Compound & Space group & System & experimental value & Theory & Remark & Result \\
\hline
rhombohedral RuPdSi4 & R-3m & substitutional Ga impurity at the Si site (10-fold site), site fraction 1/16 & - & DFT-PBE & - & lattice parameter a 4.093 Å; c 19.67 Å; average of the 10 shortest interatomic distances from the doping site 2.733 Å; change in cell volume per atom 1.030 % \\
In2Ga3AlN6 & Cm & Sn substituting for In (site 2 of 2), 1 in 6 & - & DFT-PBEsol & - & lattice parameter a 12.16 Å; b lattice parameter 3.277 Å; c 7.820 Å; average of the 4 shortest interatomic distances from the doping site 2.085 Å; change in cell volume per atom 0.621 % \\
elemental gallium-I(001) surface & - & slab thickness = 7.0 Å & Ga (Cmce): mean surface energy = 0.77 J/m² (293 K) & CHGNet 0.3.0 (machine-learned potential) & doubtful & specific surface energy 0.2 J/m2 \\
rhombohedral ordered In0.8Al0.2As & R3m & substitutional Si impurity at the As site (site 3 of 5), 20% Si doping & - & DFT-PBEsol & - & lattice parameter a 4.213 Å; c 52.49 Å; average of the 4 shortest interatomic distances from the doping site 2.603 Å; change in cell volume per atom -0.867 % \\
hexagonal MgYAg(10-10) surface & P-62m & slab thickness = 6.5 Å & - & optB88-vdW & doubtful & density of states N(E) averaged over approximately EF ± 0.2 eV 1.089 states/eV per atom \\
monoclinic Ga3AlN3P(010) surface & Cm & slab thickness = 8.3 Å & - & DFT-PBEsol & - & specific surface energy 0.9 J/m2 \\
orthorhombic CrAlO2Cl2 & Pmm2 & - & - & rev-vdW-DF2 & - & lattice parameter a 3.160 Å; b lattice parameter 3.770 Å; c 7.746 Å \\
orthorhombic TaTi3Si4 & Pmmm & substitutional Sn impurity at the Ta site, site fraction 1/4 & - & DFT (LDA) & - & density of states N(E) averaged over approximately EF ± 0.4 eV 0.575 states/eV per atom \\
hexagonal BaCl2 (barium dichloride) & P-62m & - & BaCl2 (Pnma): static permittivity = 11.4 (293 K, anhydrous, at 60 MHz) & DFT-PBEsol & - & static relative permittivity 11 \\
SnTe2 & I41/amd & neutral Te vacancy, 24-atom cell, Te-rich & - & DFT-PBEsol & - & ΔEf 0.4 eV \\
BiSeI & Pnma & (010) surface, 8.5 Å film & BiSeI (Pnma): electron affinity = 4.1 eV (film, UPS ionisation energy minus the measured optical gap) & DFT-r2SCAN & - & electron affinity 3.9 eV \\
β-BaCu2S2 & - & - & BaCu2S2 (Pnma): volume = 19.67 Å³/atom (diffraction) & PET-MAD-S 1.6 (machine-learned potential) & - & volume per atom 19 Å3/atom \\
cubic Li (elemental lithium) & Fm-3m & (110) facet, slab thickness = 6.1 Å & - & MEAM (force field) & - & specific surface energy 0.4 J/m2 \\
tetragonal Ag2InGaTe4 & I-4 & substitutional Ge impurity at the Ga site, site fraction 1/4 & - & DFT (LDA) & - & lattice parameter a 6.336 Å; c 12.26 Å; average of the 4 shortest interatomic distances from the doping site 2.705 Å; change in cell volume per atom 0.844 % \\
monoclinic Ag5CuSn2 & P21/m & substitutional Bi impurity at the Sn site (next to 11 Ag and 1 Cu), 25% Bi doping & - & DFT (LDA) & - & density of states N(E) averaged over approximately EF ± 0.4 eV 0.245 states/eV per atom \\
rhombohedral Sc2GaAlO6 & R3 & neutral Al monovacancy, 40 atoms per supercell & - & DFT-PBE & - & net spin magnetic moment per cell 3 μ_B; largest on-site spin moment 0.349 μ_B \\
orthorhombic Nb2O5 (diniobium pentoxide) & Pbam & - & Nb2O5 (C2/c): volume = 11.91 Å³/atom (diffraction) & MACE-MPA-0 (machine-learned potential) & - & volume per atom 18 Å3/atom \\
WP (tungsten monophosphide) & - & (100) surface slab, ~11 Å thick, outermost P replaced by N & - & DFT (LDA) & - & average nearest-neighbor distance 2.264 Å; thickness t measured between outermost atomic centres 10.48 Å; nearest-neighbour distance from a substitution site to the rest of the slab 1.927 Å \\
hexagonal Ti3Sn(0001) surface & - & slab thickness = 4.8 Å & - & DFT-PBE & - & average nearest-neighbor distance 2.761 Å; film thickness measured between the outermost atomic centers 3.022 Å; minimum interatomic distance 2.682 Å \\
Cd2SSe & P4/mmm & neutral S vacancy, 32-atom cell, from the pure elements & - & DFT-PBE & doubtful: it includes the strain energy of another functional's geometry & ΔEf 1.9 eV \\
trigonal Al8Te2Se3S3 & P3m1 & - & - & PET-OMat-S+D3(BJ) (machine-learned potential) & - & E_form -0.6 eV per atom \\
Ni (nickel) & - & (001) facet, slab thickness = 8.8 Å & Ni (fcc, Fm-3m): mean surface energy = 2.27 J/m² (best value, extrapolated to 0 K) & MACE-MPA-0 (machine-learned potential) & - & specific surface energy 3.3 J/m2 \\
AgO4I & I-42m & (110) surface, 11.1 Å film & bulk AgO4I (I41/a): band gap = 1.69 eV (direct) & HSE06@PBE & - & theoretical band gap 2.2 eV \\
monoclinic MoPtS3Se & Pm & free-standing 2D crystal, 3-layer & - & optB88-vdW & - & magnetic moment per atom 0.0 μB per atom \\
rhombohedral Y2TeO6(10-11) surface & R-3 & slab thickness = 19.5 Å & - & DFT-PBEsol & - & specific surface energy 0.8 J/m2 \\
stannite Cu2CdGeSe4 & I-42m & (100) surface, 8.6 Å film & - & DFT-PBE & - & electron affinity 4.6 eV \\
rhombohedral PbFe2ZrO6 & R3 & neutral Fe monovacancy (site 2 of 2), 30 atoms per supercell & - & DFT-PBE & not the ground state & average outward relaxation of the first-neighbor shell around the defect 0.407 Å; largest displacement of a host atom 0.451 Å \\
ZrSn2S6 & C2/m & sheet, 2 layers & - & DFT (LDA) & - & harmonic average of the effective mass of holes over crystal directions 0.964 m0 \\
orthorhombic ordered Sn0.5Ge0.5O2 & Pmmm & - & - & SevenNet-0 (machine-learned potential) & - & volume per atom 11 Å3/atom \\
BaSnS2 & P21/c & - & - & DFT (LDA) & - & minimum interatomic distance 2.508 Å \\
rutile hafnium(IV) oxide(001) surface & - & slab thickness = 8.1 Å & HfO2 (phase not stated): electron affinity = 2.7 eV & DFT-PBEsol & - & electron affinity 2.1 eV \\
orthorhombic WGeSi & Amm2 & neutral Ge monovacancy (next to 2 Ge, 3 Si and 5 W), 24 atoms per supercell & - & r2SCAN+SOC & - & density of states N(E) averaged over approximately EF ± 0.4 eV 0.330 states/eV per atom \\